Simulation summary

PBE run on Ga2NP in Pmc2_1, #26 finished: V/N = 16 Å³ per atom
LDA run on Zr2Fe in I4/mcm finished: V/N = 17 Å³ per atom [lab value: volume 19.01 Å³/atom (diffraction)]